* Si2 Ta1 Ti1 (P-6m2): PBEsol cell volume per atom 15 Å3/atom
* ordered Cd0.5Zn0.5S0.5Se0.5 (P3m1), -1% isotropic strain within the (0001) plane: PBEsol cell volume per atom 23 Å3/atom
* hexagonal close-packed Pd, -2% isotropic strain within the (10-10) plane: r²SCAN cell volume per atom 15 Å3/atom; vs lab value: unstrained Pd (Fm-3m): volume = 14.75 Å³/atom (diffraction)
* P2 Pb1 Si1 (P3m1), +1.6% isotropic strain within the (0001) plane: PBE+D3 cell volume per atom 27 Å3/atom
* ordered Zn0.75Hg0.25Se0.25S0.25Te0.5 (P3m1): PBEsol cell volume per atom 26 Å3/atom
* Cu3 Mg2 Zn1 (R-3m): SevenNet-0 (machine-learned potential) cell volume per atom 15 Å3/atom
* Cd1 Ge1 Li2 (Fm-3m): PBE cell volume per atom 17 Å3/atom
* w-BN (P63mc), +1% uniaxial strain along [0001]: PBE+D3(BJ) cell volume per atom 6 Å3/atom; vs lab value: unstrained BN (F-43m): volume = 5.91 Å³/atom (diffraction)
* Ge1 N4 Si2 (Cc): GFN1-xTB (tight binding) cell volume per atom 11 Å3/atom
* SnSi2Ge3 (P3m1), -1.6% biaxial strain in the (11-20) plane: PBE cell volume per atom 24 Å3/atom
* In2 La1 O6 Y1 (P3m1): PBEsol cell volume per atom 13 Å3/atom
* NaNbO3 (R3m): PET-OMat-S (machine-learned potential) cell volume per atom 13 Å3/atom; vs lab value: NaNbO3 (Pbcm): volume = 11.88 Å³/atom (diffraction)
* Ga5BN4P2 (P3m1): optB88-vdW cell volume per atom 13 Å3/atom
* C1 Ge3 Nb4 (P-43m): PBEsol cell volume per atom 21 Å3/atom
* Au4 Ge4 La1 Li1 (P4mm): MACE-MPA-0 (machine-learned potential) cell volume per atom 21 Å3/atom
* Ag2 Lu1 (I4/mmm): PBE cell volume per atom 21 Å3/atom
* Mo2S3Se (Pmm2): PBE+D3(BJ) cell volume per atom 18 Å3/atom
* Ge2 Pb5 Si5 (Pmm2): PBE cell volume per atom 29 Å3/atom
* Ba1 Bi2 Mn1 Nb1 (I-4m2): PBEsol cell volume per atom 27 Å3/atom
* Al1 Ga2 P3 (P3m1): MACE-MPA-0+D3(BJ) (machine-learned potential) cell volume per atom 20 Å3/atom
* NaPb3 (P4/mmm), -1.5% biaxial strain in the (110) plane: SevenNet-0 (machine-learned potential) cell volume per atom 30 Å3/atom; vs lab value: unstrained NaPb3 (Pm-3m): volume = 28.93 Å³/atom (diffraction)
* Ba2 Fe1 Nb1 O6 (P4/mmm): r²SCAN+rVV10 (remark: not the ground state) cell volume per atom 13 Å3/atom
* α-BeI2: PBE+D3(BJ) cell volume per atom 33 Å3/atom; vs lab value: volume = 34.29 Å³/atom (diffraction)
* Na2 Pt1 (P63/mmc): PBEsol cell volume per atom 21 Å3/atom
* ordered Al0.5In0.5GaS3 (R3), +3% [11-20] uniaxial strain: LDA cell volume per atom 19 Å3/atom
* Be1 Cd4 Te8 Zn3 (Pm), -1% isotropic strain within the (100) plane: LDA cell volume per atom 29 Å3/atom
* Mo3 N4 Nb1 (P-6m2), P-6m2 ordered phase, 12% dissimilar pairs: PET-MAD-S 1.6 (machine-learned potential) cell volume per atom 10 Å3/atom
* Al1 As1 B1 N1 (R3m), -0.75% isotropic strain within the (10-10) plane: PET-OMat-S (machine-learned potential) cell volume per atom 13 Å3/atom
* Al2 Co1 Cu1 (Cmme), +3% isotropic strain within the (001) plane: PBEsol cell volume per atom 13 Å3/atom
* Ga1 Li1 O2 (P3m1): SevenNet-l3i5 (machine-learned potential) cell volume per atom 11 Å3/atom; vs lab value: Ga1 Li1 O2 (Pna21): volume = 10.75 Å³/atom (diffraction)
* wurtzite CuI (P63mc): MACE-MPA-0 (machine-learned potential) cell volume per atom 28 Å3/atom; vs lab value: volume = 28.51 Å³/atom (diffraction)
* beta-quartz SiO2, +1.5% [1-100] uniaxial strain: PBEsol cell volume per atom 14 Å3/atom; vs lab value: unstrained SiO2 (P6222): volume = 13.23 Å³/atom (diffraction)